According to HSE06 hybrid DFT, BaSrLaRuO6 (R3) (+1.5% uniaxial strain along [11-20]) (remark: not the ground state) has a highest spin magnetic moment among all atomic sites of 1.890 μ_B, a strain energy per atom of 1.318 meV/atom and a uniaxial tensile stress (negative in compression) of 1.890 GPa.

At the DFT (PBEsol) level, Tl2MnSnSe4 (I-42m) (remark: doubtful: the result may have an error that comes from the set-up or the analysis) shows a highest spin magnetic moment among all atomic sites of 4.192 μ_B.

According to PBEsol+SOC, Ni2TaPO7 (Cm) (remark: not the ground state) has a highest spin magnetic moment among all atomic sites of 1.598 μ_B and a largest orbital moment magnitude on any atom of 0.187 μ_B.

According to r2SCAN meta-GGA, LiFeBr4 (I-4) has a highest spin magnetic moment among all atomic sites of 3.868 μ_B.

According to HISS, ZrVN2 (Pmma) (on the lattice of ZrTiN2) has a highest spin magnetic moment among all atomic sites of 1.359 μ_B.

According to DSH, Mg2MnI6 (C2/m) (on the lattice of Mg2CaI6) has a highest spin magnetic moment among all atomic sites of 4.824 μ_B.

According to HSE12s, Mo3SSe3Te2 (P3m1) (on the lattice of Zr3SSe3Te2) has a highest spin magnetic moment among all atomic sites of 2.184 μ_B.

According to TM, CaMgVI6 (P312) (+2% biaxial strain in the (0001) plane) has a highest spin magnetic moment among all atomic sites of 2.599 μ_B.

At the r2SCAN+rVV10 level, Sr2MnZnO2Se2 (Cm) (on the lattice of Sr2MnZnO2S2) shows a highest spin magnetic moment among all atomic sites of 3.824 μ_B.

At the WC level, La5YMo2O12 (P1) (remark: not the ground state) shows a highest spin magnetic moment among all atomic sites of 2.346 μ_B.

According to PBEsol+U, CaMoAsO6 (P312) has a highest spin magnetic moment among all atomic sites of 0.888 μ_B.

At the DFT-LDA level, CuCrO2 (Cmcm) (+3% uniaxial strain along [100], other dimensions held) shows a highest spin magnetic moment among all atomic sites of 2.883 μ_B. In experiments on unstrained CuCrO2 (R-3m), the ordered moment is 2.8 μB (single crystal, for Cr, 5 K, neutron diffraction).

At the r2SCAN+rVV10 level, MnS2 (R-3m) (+3.6% biaxial strain in the (0001) plane, other dimensions held) shows a highest spin magnetic moment among all atomic sites of 3.251 μ_B, a strain energy per atom of 23.67 meV/atom and an average in-plane stress (tensile positive) of 4.807 GPa. In experiments on unstrained MnS2 (Pa-3), the ordered moment is 5 μB (for Mn, 4.2 K).

According to r2SCAN meta-GGA, EuOH (R-3m) (-3% biaxial strain in the (0001) plane) has a highest spin magnetic moment among all atomic sites of 6.051 μ_B, a strain energy per atom of 19.10 meV/atom and an average in-plane stress (tensile positive) of -7.915 GPa.

According to mBJ, RbCrF6 (R-3) (-3.6% biaxial strain in the (0001) plane) has a highest spin magnetic moment among all atomic sites of 0.821 μ_B.

At the N12-SX level, FeAuF6 (R-3) (-0.8% biaxial strain in the (10-10) plane) shows a highest spin magnetic moment among all atomic sites of 4.152 μ_B.

At the r2SCAN+rVV10 level, CuAuF4 (C2/m) shows a highest spin magnetic moment among all atomic sites of 0.686 μ_B.

According to r2SCAN+rVV10, VInSbF6 (P3) (-1% biaxial strain in the (0001) plane) has a highest spin magnetic moment among all atomic sites of 2.353 μ_B, a strain energy per atom of 0.836 meV/atom and an average in-plane stress (tensile positive) of -0.836 GPa.

According to HSE06 hybrid DFT, Gd5ScTeO12 (P1) has a highest spin magnetic moment among all atomic sites of 6.922 μ_B and a Gd6TeO12–Sc6TeO12 mixing energy (R-3 endmembers as reference) of 12.03 meV/atom.

At the HISS level, TiVS4 (P2/m) shows a highest spin magnetic moment among all atomic sites of 1.071 μ_B.

At the HSE06 hybrid DFT level, MgCuF4 (P21/c) (on the lattice of MgAgF4) shows a highest spin magnetic moment among all atomic sites of 0.845 μ_B.

According to rVV10, CrGaV2O8 (C2/m) has a highest spin magnetic moment among all atomic sites of 2.695 μ_B.

At the HISS level, ordered EuS0.25Se0.5Te0.25 (Cmmm) shows a highest spin magnetic moment among all atomic sites of 6.954 μ_B.

At the DFT (PBEsol) level, Ba2OsBiO6 (R-3) (+0.75% uniaxial strain along [1-100]) (remark: not the ground state) shows a highest spin magnetic moment among all atomic sites of 1.501 μ_B, a strain energy per atom of -0.090 meV/atom and a uniaxial tensile stress (negative in compression) of 0.447 GPa.

At the r2SCAN meta-GGA level, Ca5VO6 (C2/m) (remark: not the ground state) shows a highest spin magnetic moment among all atomic sites of 2.409 μ_B.

At the HSE06+D3(BJ) level, MgVI4 (R-3m) (+3.6% uniaxial strain along [11-20]) shows a highest spin magnetic moment among all atomic sites of 2.821 μ_B, a strain energy per atom of 6.270 meV/atom and a uniaxial tensile stress (negative in compression) of 1.746 GPa.

At the LDA+U+SOC level, MoCl3 (R-3c) shows a highest spin magnetic moment among all atomic sites of 1.934 μ_B and a largest orbital moment magnitude on any atom of 0.057 μ_B.

According to HSE06 hybrid DFT, FeScF6 (R-3) (on the lattice of FeAuF6) has a highest spin magnetic moment among all atomic sites of 4.297 μ_B.

According to TASK, MnInGaTe4 (I-4) (on the lattice of MgInGaTe4) has a highest spin magnetic moment among all atomic sites of 4.502 μ_B.

At the HSE06 hybrid DFT level, ordered MnS0.75Te0.25 (Cm) (remark: not the ground state) shows a highest spin magnetic moment among all atomic sites of 4.604 μ_B.

At the r2SCAN meta-GGA level, La3MoO6 (R-3) (remark: not the ground state; doubtful: two programs disagree under PBEsol) shows a highest spin magnetic moment among all atomic sites of 2.014 μ_B.

At the r2SCAN meta-GGA level, NbCoSi (F-43m) (on the lattice of VCoSi) shows a highest spin magnetic moment among all atomic sites of 0.000 μ_B.